With DFT-r2SCAN, we obtain for Pb3STe2 (No. 44) (on the lattice of Hg3STe2) (remark: doubtful: the cells may differ in a second way, such as a distortion that only some of them made, so their differences needn't come from the stated change; without LO-TO splitting) a top zone-centre optical mode of 240 cm^-1. With DFT-r2SCAN, we obtain for Pt3Pd (No. 65) (on the lattice of Pt3Cu) a density of states N(E) averaged over approximately E_F ± 0.2 eV of 1.657 states/eV per atom, an average band velocity magnitude at E_F of 3.533 10⁵ m/s, a directionally averaged bare plasma frequency of 8.150 eV and a ρ × λ (directional average) of 3.982 10⁻¹⁶ Ω m². With DFT-r2SCAN, we obtain for C54-titanium disilicide (-0.8% biaxial strain in the (100) plane) a density of states N(E) averaged over approximately E_F ± 0.2 eV of 0.337 states/eV per atom, a directionally averaged bare plasma frequency of 5.326 eV, a ρ × λ (directional average) of 12.26 10⁻¹⁶ Ω m², a strain energy per atom of 2.156 meV atom⁻¹ and an avg. in-plane stress (+ = tension) of -3.210 GPa. As measured, unstrained TiSi2 (Fddd) has a plasma energy of 4.2 eV (Drude fit to optical constants). With DFT-PBEsol, we obtain for CdBiS2I (No. 12) a bulk modulus B_0 of 41 GPa. With SevenNet-l3i5 (machine-learned potential), we obtain for Ba2MgIn3 (Cm) a bulk modulus B_0 of 29 GPa. With rigid-ion Morse (force field), we obtain for SrCaO2 (I41/amd) an average volume per atom of 15.3 Å³ per atom. With DFT-PBEsol, we obtain for Mg4SnTe5 (No. 139) a calculated band gap E_g of 0.00 eV. With DFT-PBEsol, we obtain for SrCaS2 (No. 123) (+3% biaxial strain in the (001) plane, other dimensions held) a calculated minimum vertical band gap of 2.306 eV. Calculations on BaRaPd2O6 (No. 156) with r2SCAN+D3(BJ) yield an electron effective mass of 1.35 mₑ. With r2SCAN0, we obtain for ScNbO4 (I41/amd) a calculated minimum vertical band gap of 6.275 eV. As measured, ScNbO4 (monoclinic wolframite-type, P2/c) has a band gap of 4.8 eV (powder, UV-vis diffuse reflectance). With PET-OMAD-S (machine-learned potential), we obtain for normal spinel Mg2TiO4 (Fd-3m) an average volume per atom of 10.5 Å³ per atom. Calculations on HfNbSi2O7 (No. 5) with DFT-PBEsol yield a lowest optical phonon frequency at Γ (imaginary shown as negative) of 121.5 cm^-1.